{"formula": "Pb₂STe", "sg": "Pm", "xc": "PBE", "formation energy per atom [eV atom⁻¹]": -0.42}
{"formula": "GaS", "case": "sheet", "xc": "HSE06@PBE", "theoretical E_gap [eV]": 3.34}
{"formula": "CsLuSeS", "sg": "P2/m", "case": "1:1 superlattice", "xc": "LAK", "reciprocal of the direction-averaged inverse hole effective mass [m₀]": 0.518}
{"formula": "HfSSe", "sg": "P3m1", "xc": "PBE+D3(BJ)", "K0 [GPa]": 38}
{"formula": "PtNiSi", "sg": "F-43m", "xc": "LDA", "cell volume per atom [Å³/atom]": 13.5}
{"formula": "Mn₃InC", "sg": "Pm-3m", "xc": "LDA", "cell volume per atom [Å³/atom]": 11.2}
{"formula": "Ta2NbVC4", "sg": "P-6m2", "case": "1 + 1 superlattice", "xc": "PBE", "ρ [g/cm³]": 10.35, "mean nearest-neighbour distance [Å]": 2.225, "cell parameter a [Å]": 3.015, "c-axis lattice parameter [Å]": 11.29, "average distance between Nb and its 6 nearest neighbours [Å]": 2.267, "average distance between V and its 6 nearest neighbours [Å]": 2.169}
{"formula": "NiCuAl", "sg": "I4mm", "xc": "MACE-MPA-0 (machine-learned potential)", "Hill-averaged shear modulus GH [GPa]": 37.60, "Young's modulus (Voigt–Reuss–Hill average) [GPa]": 103.8, "elastic stiffness coefficient c11 [GPa]": 149.1, "elastic stiffness coefficient c12 [GPa]": 147.1, "elastic stiffness coefficient c13 [GPa]": 128.9, "elastic stiffness coefficient c33 [GPa]": 203.2}
{"formula": "TaS2", "case": "sheet, two layers, turned 180°, S over S", "xc": "LDA", "E_vac − EF [eV]": 5.34}
{"formula": "Hf₄CN", "sg": "I-4m2", "xc": "LDA", "cell volume per atom [Å³/atom]": 15.3}
{"formula": "Mg3Sb2As2P2", "sg": "Cmm2", "case": "1 + 1 superlattice", "xc": "r2SCAN", "theoretical E_gap [eV]": 0.00}
{"formula": "PtSSe", "case": "2D sheet, double layer, interlayer rotation 180°, Se–Se eclipsed across the interface", "xc": "LDA", "remark": "doubtful", "electron affinity [eV]": 5.44}
{"formula": "Ir₄NiCu₃", "sg": "P2", "xc": "PBE", "average distance between Ir and its 12 nearest neighbours [Å]": 2.663}
{"formula": "zinc-blende GaN", "sg": "F-43m", "xc": "PBEsol", "cell volume per atom [Å³/atom]": 11.4, "experimental value": "GaN (P63mc): volume = 11.52 Å³/atom (diffraction)"}
{"formula": "FeRuCo₂Ni₂", "sg": "Pc", "case": "2:2 superlattice", "xc": "PBE", "ρ [g/cm³]": 9.380, "mean nearest-neighbour distance [Å]": 2.497, "cell parameter a [Å]": 6.209, "b [Å]": 5.072, "c-axis lattice parameter [Å]": 4.409, "β angle of the conventional unit cell [degrees]": 90.01}
{"formula": "V6NiSi", "sg": "P-4m2", "case": "2 + 2 superlattice", "xc": "MACE-MPA-0 (machine-learned potential)", "cell volume per atom [Å³/atom]": 12.6}
{"formula": "Al2SbAs", "sg": "Pca21", "case": "2 + 2 superlattice", "xc": "PBE+D3(BJ)", "reciprocal of the direction-averaged inverse hole effective mass [m₀]": 0.250}
{"formula": "Y2Au2SnGe", "sg": "P3m1", "case": "1 + 1 superlattice", "xc": "PBEsol", "remark": "doubtful", "DOS near EF (about ±0.4 eV) [states/eV per atom]": 0.186}
{"formula": "ZnCdSeTe", "sg": "P3m1", "case": "1:1 superlattice", "xc": "PET-OMat-S (machine-learned potential)", "cell volume per atom [Å³/atom]": 29.7}
{"formula": "ZrWSn₂Se₈", "sg": "C2/m", "xc": "revPBE", "DOS near EF (about ±0.4 eV) [states/eV per atom]": 0.468}
{"formula": "Zr2TaNbC2N2", "sg": "Pc", "case": "2 + 2 superlattice", "xc": "PBEsol", "DOS near EF (about ±0.4 eV) [states/eV per atom]": 0.313}
{"formula": "NbSF₂", "sg": "P4/mmm", "xc": "PBE", "remark": "doubtful: it includes the strain energy of another functional's geometry", "formation energy per atom [eV atom⁻¹]": -2.05}
{"formula": "Pb₂HfZrO₆", "sg": "P4mm", "case": "1:1 superlattice", "xc": "SevenNet-l3i5 (machine-learned potential)", "cell volume per atom [Å³/atom]": 14.9}
{"formula": "LaYCF", "sg": "P3m1", "case": "3:3 superlattice", "xc": "PET-MAD-S 1.6 (machine-learned potential)", "Hill-averaged shear modulus GH [GPa]": 51.11, "Young's modulus (Voigt–Reuss–Hill average) [GPa]": 125.0}
{"formula": "K₂Cu₂MnCdS₄", "sg": "P-4m2", "case": "2:2 superlattice", "xc": "optB86b-vdW+U", "max. atomic spin moment ms [μ_B]": 4.472}
{"formula": "FeBr₂", "case": "2D sheet, two monolayers in the same orientation, bromine above bromine", "xc": "rev-vdW-DF2", "total magnetic moment per atom [μB/atom]": 1.33}
{"formula": "TaTiCo₄Al₂", "sg": "P4/mmm", "case": "1:1 superlattice", "xc": "r2SCAN", "remark": "doubtful", "total magnetic moment per atom [μB/atom]": 0.43}
{"formula": "Mo₂S₂TeSe", "sg": "R3m", "case": "1:1 superlattice", "xc": "r2SCAN+rVV10", "formation energy per atom [eV atom⁻¹]": -0.76}
{"formula": "Cs₂Na₂TeS", "sg": "P4mm", "case": "1:1 superlattice", "xc": "PBE", "relative permittivity εr (electronic contribution, averaged over directions)": 4.140, "static refractive index n(0) averaged over directions": 2.035, "optical anisotropy Δn (ne − no)": -0.020}
{"formula": "InGaTe2", "case": "sheet, two layers, parallel, Te over Ga", "xc": "r2SCAN+D4", "interlayer binding energy of the bilayer [J/m2]": 0.194}
{"formula": "Co₂Ni₂SiGe₃", "sg": "Pm", "case": "1:1 superlattice", "xc": "PBE", "formation energy per atom [eV atom⁻¹]": -0.33}
{"formula": "PdIr", "sg": "P-6m2", "case": "1:1 superlattice", "xc": "RPBE", "cell volume per atom [Å³/atom]": 15.1}